Computed values

Within rVV10, rhombohedral I3Sb (R-3, No. 148) is found to have a formation energy of -0.33 eV per atom. As measured, I3Sb (R-3) has a formation enthalpy of -100.4 kJ/mol (hexagonal, 298 K).
ferroelectric Bi2Nb2O9Sr was studied in revTPSS, where its formation energy equals -2.31 eV per atom.
Ag (Fm-3m, No. 225) was studied in vdW-DF2, where its elastic constant C33 equals 73.3 GPa, its elastic constant C44 equals 22.7 GPa and its elastic constant C66 equals 22.7 GPa. As measured, it has a C44 of 46.1 GPa.
rock-salt RbF (Fm-3m) (on the r2SCAN structure) was studied in HSE06 (remark: on the structure from r²SCAN), where its electronic permittivity equals 1.99. When it is measured, the electronic permittivity is 1.94.